| compound | symmetry | case | functional | remark | result | experiment |
|---|---|---|---|---|---|---|
| Bi4TeSe3 | #166 | +1% biaxial strain in the (0001) plane | GFN1-xTB (tight binding) | doubtful: it relaxed to a cell whose proportions differ from the given one's by over 8% | V/N 25.8 Å³/atom | - |
| Bi2AgRbO4 | #5 | - | DFT (PBE) | - | ⟨dNN⟩ (Ag site, 6-fold coordination) 2.934 Å | - |
| WMg3O6 | #148 | - | rSCAN | doubtful | electron effective mass m* 2.16 m_e | - |
| VNb2TaC2 | #8 | - | SCAN | - | calculated bandgap 0.00 eV | - |
| ZnCd2Se3 | #156 | +1.5% biaxial strain in the (11-20) plane | PET-OMAD-S (machine-learned potential) | - | V/N 26.6 Å³/atom | - |
| ZnPbSSe | #123 | - | DFT (PBEsol) | - | electronic DOS in a window of about ±0.2 eV centered on the Fermi energy 0.216 states/eV per atom; average electron speed at the Fermi level 7.205 10⁵ m/s | - |
| SnCuAg2 | #11 | -2.4% biaxial strain in the (001) plane | DFT (PBE) | - | unit-cell edge length a 4.847 Å; b 4.549 Å; c-axis lattice parameter 6.450 Å; density 9.295 g cm⁻³; mean distance to the closest neighbouring atom 2.769 Å; shortest Sn nearest-neighbour distance 2.709 Å | - |
| ZnSnSb2 | I-42d | at 1 GPa | r2SCANh | - | calculated bandgap 0.71 eV | ZnSnSb2 (I-42d) at ambient pressure: band gap 0.4 eV |
| PdNaCsI2Br4 | #119 | at 1.5 GPa | DFT (r2SCAN) | - | V/N 32.3 Å³/atom | - |
| MnCoNi4Al4 | P4mm | +1% biaxial strain in the (001) plane | DFT (PBE) | - | unit-cell edge length a 2.927 Å; c-axis lattice parameter 14.20 Å; density 6.233 g cm⁻³; mean distance to the closest neighbouring atom 2.500 Å; shortest Mn nearest-neighbour distance 2.486 Å; distance from Mn to its farthest first-shell neighbor 2.927 Å | - |
| Sn2Mo2S5Se3 | #8 | - | revTPSS | doubtful: it includes the strain energy of another functional's geometry | ΔEf -0.38 eV atom⁻¹ | - |
| Sc3In2AlN6 | C2/m | - | DFT (PBE) | - | V/N 11.5 Å³/atom | - |
| ferroelectric lithium tantalate | - | - | r2SCAN+rVV10 | doubtful: it includes the strain energy of another functional's geometry | ΔEf -3.02 eV atom⁻¹ | formation enthalpy -1416 kJ/mol (rhombohedral, powder, 298 K, oxide melt solution calorimetry with thermochemical cycle) |
| manganese selenide | #26 | -1% uniaxial strain along [100] | PET-OMat-S+D3(BJ) (machine-learned potential) | - | V/N 24.9 Å³/atom | unstrained MnSe (P63mc): volume 24.70 Å³/atom (diffraction) |
| Zn2CaP2 | #164 | -2% uniaxial strain along [0001] | HSE06@PBE | - | calculated bandgap 1.43 eV | - |
| rock-salt tin selenide | - | - | DFT (PBEsol) | - | V/N 26.3 Å³/atom | volume 27.27 Å³/atom (diffraction) |
| Al3In2P2As3 | #160 | - | MACE-MPA-0 (machine-learned potential) | - | single-crystal elastic constant C44 25.56 GPa; Poisson's ratio (Voigt–Reuss–Hill average) 0.318; empirically estimated Vickers hardness 4.547 GPa; polycrystalline longitudinal elastic wave velocity vl 5.277 km/s; transverse sound velocity vt of the polycrystalline aggregate 2.728 km/s; Debye temperature from elastic wave velocities 313.0 K | - |
| AuZnP3 | C2/m | +3% uniaxial strain along [100] | DFT (PBEsol) | - | calculated bandgap 0.00 eV | - |
| defect chalcopyrite mercury gallium selenide | - | +2% biaxial strain in the (001) plane, other dimensions held | PBE0@PBE | - | calculated bandgap 2.35 eV | unstrained HgGa2Se4 (I-4): band gap 1.8 eV (powder, 295 K, diffuse reflectance) |
| AlBiSb2Te6 | #160 | - | r2SCAN+D3(BJ) | - | electronic DOS in a window of about ±0.2 eV centered on the Fermi energy 0.027 states/eV per atom | - |
| AlGa2InSb4 | #25 | - | SevenNet-0 (machine-learned potential) | - | bulk modulus B0 41 GPa | - |
| Ti6GaAs | P-6m2 | - | DFT-LDA | - | electronic DOS in a window of about ±0.2 eV centered on the Fermi energy 0.923 states/eV per atom | - |
| WZ aluminum arsenide | - | +2% biaxial strain in the (0001) plane | DFT (PBE) | without LO-TO splitting | top zone-centre optical mode 341 cm^-1 | unstrained AlAs (zinc blende, F-43m): highest zone-centre phonon 363 cm⁻¹ (Raman) |
| chromium arsenate | #63 | - | DFT (PBEsol) | not the ground state | V/N 11.1 Å³/atom | - |
| Sn6Ni2Co | #71 | - | DFT (PBEsol) | - | ΔEf -0.22 eV atom⁻¹ | - |
| BiLiPCl | #31 | - | DFT (PBEsol) | - | ΔEf -0.81 eV atom⁻¹ | - |
| CaSbI | #69 | - | DFT (r2SCAN) | - | electronic DOS in a window of about ±0.2 eV centered on the Fermi energy 0.453 states/eV per atom | - |
| tungsten disulfide | - | freestanding sheet, +1% biaxial strain in its plane | DFT (PBE) | - | mean distance to the closest neighbouring atom 2.432 Å; geometric thickness (center to center of the outermost atoms) 3.471 Å; shortest W nearest-neighbour distance 2.408 Å; distance from W to its farthest first-shell neighbor 2.798 Å | - |
| Ca2Sr2As2O | #35 | +2% biaxial strain in the (100) plane | rev-vdW-DF2 | - | electron effective mass m* 0.28 m_e | - |
| HgAg2SiO4 | #7 | - | hybrid DFT (HSE06) | - | calculated direct gap Eg,dir 1.075 eV | - |
| GeSi3 | P-4m2 | +1% biaxial strain in the (100) plane | GW (G0W0@PBE) | - | calculated bandgap 0.78 eV | - |
| Mn3SnC | Pm-3m | +2% biaxial strain in the (001) plane | DFT (PBE) | - | V/N 12.2 Å³/atom | - |